Formula  Symmetry  Method  Result  observed
C9H3F5O2  P-1, No. 2  r2SCAN+rVV10  volume 10 Å³ per atom  volume 10.88 Å³/atom (100 K, diffraction)
MgSc2HfN4  P2/m, No. 10  r²SCAN  nearest neighbours (Hf–N) 2.20 Å; nearest neighbours (Sc–N) 2.22 Å; nearest neighbours (Mg–N) 2.24 Å  -